First-principles data

HgS (P6_3mc) by GGA-PBEsol => calculated band gap 0.00 eV [measured: HgS (P3221): band gap = 2.0 eV]
Ti3W3Al2 (R32) by EAM (force field) => volume per atom 17.4 Å³/atom
ordered Sc0.25Ga0.5Al0.25N (Cmmm) by MACE-MPA-0 (machine-learned potential) => incompressibility 198 GPa
CsCl-type AuMg by GGA-PBEsol => ρ 10.66 g/cc, mean distance to the closest neighbouring atom 2.819 angstrom, lattice constant a 3.255 angstrom, mean distance d_avg of the 8 nearest atoms from the Mg site 2.819 angstrom [measured: a = 3.27 Å (cP2)]